At the LDA level, titanium aluminide (P6̄m2) (remark: without LO-TO splitting) shows a highest zone-center phonon of 354 cm⁻¹.
When unstrained Co0.75Mn0.25 (alloy, Fm-3m) is measured, the ordered moment is 0.6 μB (for Co, average moment). At the PBE level, MnCo₃ (P4/mmm) ((001) plane strained biaxially by -2%) shows a density of states within about 0.2 eV of the Fermi level of 0.973 states/eV per atom, a mean Fermi velocity of 2.448 10⁵ m/s, a spin polarisation near the Fermi level of -38.50 %, a largest spin moment on one atom of 3.154 μB, an energy relative to the unstrained cell of 5.030 meV/atom and a mean in-plane stress, positive in tension of -3.603 GPa.
At the PBEsol level, ordered NiGe₀.₁₂₅Si₀.₈₇₅ (Pm) ((100) plane strained biaxially by -2%) shows a longest distance from Ge to its first shell of neighbours of 2.652 Å and a strain normal to the (100) plane of 2.045 %.
At the PBEsol level, Rb2TaNbO6 (P4/mmm) shows a bulk modulus of 194 GPa.
Measurements on ZrN (Fm-3m) find a Poisson's ratio of 0.25 and a Debye temperature of 515 K (B1, calorimetric, computed per mole of metal atoms, not per mole of all atoms, low-temperature specific heat). According to PBE, B1 zirconium nitride has a Poisson's ratio (Hill average) of 0.252, a longitudinal speed of sound in a polycrystal of 7.891 km/s, a transverse speed of sound in a polycrystal of 4.542 km/s and an elastic Debye temperature of 653.4 K.
According to PBEsol, InAl₂P₂As (I4̄m2) has a lowest optical phonon at the zone centre (negative if imaginary) of 78.49 cm⁻¹.
According to MACE-MPA-0 (machine-learned potential), Mn₃S₄ (Fd3̄m) has a volume of 17.0 Å³ per atom.
At the SevenNet-l3i5 (machine-learned potential) level, Sr₂ScTaO₆ (R3̄) (remark: without LO-TO splitting) shows a highest zone-center phonon of 802 cm⁻¹.
According to PBEsol, MgPb₅Se₃Te₃ (P3m1) (remark: without LO-TO splitting) has a highest zone-center phonon of 269 cm⁻¹.
At the GFN1-xTB (tight binding) level, Al₅P₄Bi (I4̄) shows a volume of 24.0 Å³ per atom.
As measured, SnO2 (rutile, P42/mnm) has a band gap of 3.8 eV (powder, UV-vis-NIR diffuse reflectance). According to HSE03, SnO2 (P6222) has a calculated band gap of 3.41 eV.
At the PW91 level, ordered In₀.₅Al₀.₅P₀.₅As₀.₅ (Pm) (fixed InGaPAs cell) shows a calculated smallest direct gap of 1.077 eV.
According to PBE, ZnSnPb₂O₄ (I4mm) has a hole mass (harmonic mean over directions) of 0.793 m_e.
According to PET-MAD-S 1.6+D3(BJ) (machine-learned potential), ordered In₀.₅Ga₀.₅S₀.₇₅Se₀.₂₅ (P3m1) ((0001) plane strained biaxially by +1.5%) has a volume of 25.1 Å³ per atom.
According to PBE, HfNb₃O₈ (P4̄m2) (under 12 GPa pressure) has a density of states within about 0.4 eV of the Fermi level of 0.163 states/eV per atom.
At the PET-OMat-S (machine-learned potential) level, Sc3V3Bi2 (Amm2) shows a volume of 20.4 Å³ per atom.